Calculated properties

In experiments on Cd2GeO4 (Pnma), the volume is 13.54 Å³/atom (diffraction). According to LDA, Cd2GeO4 (cadmium orthogermanate) in C2/m has a cell volume per atom of 11.5 Å³ per atom.

According to EAM (force field), Cu3 Ni1 in I4/mmm has a cell volume per atom of 11.8 Å³ per atom.

According to GGA-PBEsol, Ge3 O8 Si1 in Immm has a cell volume per atom of 9.0 Å³ per atom.

According to HSE, In2B2PAs3 in Cm has a cell volume per atom of 19.5 Å³ per atom.

According to r²SCAN, Hf5Mg in P4/mmm has a cell volume per atom of 22.5 Å³ per atom.

According to rVV10, AsPTe3 in Cm has a cell volume per atom of 29.5 Å³ per atom.

According to PBEsol0+SOC, As1 Ga2 In3 Sb4 in R3m has a cell volume per atom of 30.1 Å³ per atom.

According to PET-OMat-S (machine-learned potential), Al2 Ga2 N1 Sb3 in Cm has a cell volume per atom of 24.0 Å³ per atom.

At the r²SCAN level, Al1 In3 P3 Sb1 in Pmm2 (biaxial ε_∥ = +1%, (100) plane) shows a cell volume per atom of 26.9 Å³ per atom.

According to PET-MAD-S 1.6 (machine-learned potential), Mg2HfO4 in Pbam has a cell volume per atom of 11.3 Å³ per atom.

Experiment gives ZnGeP2 (I-42d) a volume of 20.05 Å³/atom (diffraction). According to r²SCAN, ZnGeP2 (zinc germanium phosphide) in P-4m2 has a cell volume per atom of 19.9 Å³ per atom.

According to r2SCAN+SOC, Sc3Se2SF3 in R32 has a cell volume per atom of 15.3 Å³ per atom.

According to HSE, Bi1 K1 Mg1 in P4/nmm (pressure: 8 GPa) has a cell volume per atom of 27.1 Å³ per atom.

According to PET-OMat-S+D3(BJ) (machine-learned potential), Hg3 Mg1 S2 Se4 Zn2 in P1 has a cell volume per atom of 25.2 Å³ per atom.

According to HSE, Rb4AuBr3 in Cmmm has a cell volume per atom of 43.2 Å³ per atom.

At the HSE level, As1 Au1 Cs2 in Cmcm shows a cell volume per atom of 37.7 Å³ per atom.